[DFT (r2SCAN)] Pr2Fe3Co6Si9 in I4/mmm (remark: 4f moments left out; the magnetic order is undecided): highest magnetic moment on any atom = 0.61 μB, saturation magnetisation μ_0M_s = 0.06 T, absolute DOS spin polarization at E_F = 16 %, ferromagnetic stabilization energy relative to the lowest competing magnetic order = -2 meV per magnetic atom
[r²SCAN+rVV10] LaFe2P2 in No. 139: highest magnetic moment on any atom = 2.30 μB, saturation magnetisation μ_0M_s = 0.00 T, absolute DOS spin polarization at E_F = 0.0 %, ferromagnetic stabilization energy relative to the lowest competing magnetic order = -89 meV per magnetic atom
[r²SCAN+U] Na2MnRuO4 in No. 10 (remark: the magnetic order is undecided): highest magnetic moment on any atom = 4.06 μB, saturation magnetisation μ_0M_s = 0.00 T, ferromagnetic stabilization energy relative to the lowest competing magnetic order = -128 meV per magnetic atom
[r²SCAN+rVV10] Ca2LaBr6 in No. 11 (remark: the magnetic order is undecided): highest magnetic moment on any atom = 0.38 μB, saturation magnetisation μ_0M_s = 0.00 T, ferromagnetic stabilization energy relative to the lowest competing magnetic order = -1 meV per magnetic atom
[DFT (r2SCAN)] V4SiB4 in No. 71: highest magnetic moment on any atom = 0.58 μB, saturation magnetisation μ_0M_s = 0.22 T, absolute DOS spin polarization at E_F = 26 %, ferromagnetic stabilization energy relative to the lowest competing magnetic order = 10 meV per magnetic atom
[HSE06+D3] KBiFe2O5 in No. 36: highest magnetic moment on any atom = 3.69 μB, saturation magnetisation μ_0M_s = 0.00 T, ferromagnetic stabilization energy relative to the lowest competing magnetic order = -278 meV per magnetic atom
[r²SCAN+rVV10] Al2CrS4 in P42/mcm: highest magnetic moment on any atom = 3.43 μB, saturation magnetisation μ_0M_s = 0.00 T, ferromagnetic stabilization energy relative to the lowest competing magnetic order = -4 meV per magnetic atom
[DFT-PBE] YUO4 in No. 70: highest magnetic moment on any atom = 0.87 μB, saturation magnetisation μ_0M_s = 0.15 T, ferromagnetic stabilization energy relative to the lowest competing magnetic order = 8 meV per magnetic atom
[r²SCAN+U] FeO(OH) in I212121: highest magnetic moment on any atom = 3.63 μB, saturation magnetisation μ_0M_s = 0.00 T, ferromagnetic stabilization energy relative to the lowest competing magnetic order = -319 meV per magnetic atom; vs lab value: FeO(OH) (Pnma): ordered moment 4.45 μB (for Fe, at 15 K, by neutron diffraction, on a powder); FeO(OH) (goethite, Pnma): saturation magnetisation 0.0025 T (weak parasitic ferromagnetism, approximate)
[r²SCAN+U] iron(II) oxide in No. 152: highest magnetic moment on any atom = 3.37 μB, saturation magnetisation μ_0M_s = 0.00 T, ferromagnetic stabilization energy relative to the lowest competing magnetic order = -42 meV per magnetic atom; vs lab value: FeO (Fm-3m): ordered moment 4.03 μB (for Fe, for the composition Fe₀.₉₉O, at 8 K, by neutron diffraction, on a powder)
[DFT (r2SCAN)] Gd4Mg2Cu3 in No. 65: highest magnetic moment on any atom = 7.20 μB, saturation magnetisation μ_0M_s = 0.00 T, absolute DOS spin polarization at E_F = 9 %, ferromagnetic stabilization energy relative to the lowest competing magnetic order = -5 meV per magnetic atom
[r²SCAN+rVV10] Cs2UHfTe6 in No. 225: highest magnetic moment on any atom = 1.58 μB, saturation magnetisation μ_0M_s = 0.00 T, absolute DOS spin polarization at E_F = 0.0 %, ferromagnetic stabilization energy relative to the lowest competing magnetic order = -18 meV per magnetic atom
[DFT-PBEsol] ZrFeH3 in Cmcm (remark: the magnetic order is undecided): highest magnetic moment on any atom = 0.33 μB, saturation magnetisation μ_0M_s = 0.00 T, absolute DOS spin polarization at E_F = 0.0 %, ferromagnetic stabilization energy relative to the lowest competing magnetic order = -1 meV per magnetic atom
[DFT (r2SCAN)] La2AlNbO6 in No. 2: highest magnetic moment on any atom = 0.79 μB, saturation magnetisation μ_0M_s = 0.00 T
[r²SCAN+U] Ba3Ti2Tc2O11 in No. 35: highest magnetic moment on any atom = 1.49 μB, saturation magnetisation μ_0M_s = 0.00 T, ferromagnetic stabilization energy relative to the lowest competing magnetic order = -394 meV per magnetic atom
[r²SCAN+U] rutile molybdenum dioxide: highest magnetic moment on any atom = 1.24 μB, saturation magnetisation μ_0M_s = 0.67 T, absolute DOS spin polarization at E_F = 100 %, ferromagnetic stabilization energy relative to the lowest competing magnetic order = 54 meV per magnetic atom